orthorhombic Fe3Co2Ni7 (space group Pmmm), -2% biaxial strain in the (001) plane by PBE -> lattice constant a 3.441 Å, lattice constant b 3.523 Å, lattice constant c 10.77 Å, density 8.859 g/cm³, mean distance to the nearest neighbour 2.462 Å, shortest distance from Fe to its first shell of neighbours 2.462 Å
tetragonal cesium silver antimony iodide (space group P4/mmm) by PBE -> lattice constant a 6.054 Å, lattice constant c 12.43 Å, density 4.581 g/cm³, mean distance to the nearest neighbour 3.225 Å, shortest distance from Sb to its first shell of neighbours 3.020 Å, longest distance from Sb to its first shell of neighbours 3.027 Å
RbAu3Se2 (space group P-3m1), +1.5% uniaxial strain along [0001] by PBE -> lattice constant a 6.256 Å, lattice constant c 5.719 Å, density 7.146 g/cm³, mean distance to the nearest neighbour 2.695 Å, shortest distance from Se to its first shell of neighbours 2.475 Å, longest distance from Se to its first shell of neighbours 2.475 Å; vs experiment: unstrained RbAu3Se2 (P-3m1): a = 6.112, c = 5.224 Å (diffraction)
monoclinic TiPtS2Se2 (space group P2/m) by PBE+D3(BJ) -> lattice constant a 5.683 Å, lattice constant b 3.544 Å, lattice constant c 5.899 Å, density 6.516 g/cm³, mean distance to the nearest neighbour 2.456 Å, β of the conventional cell 94.19 °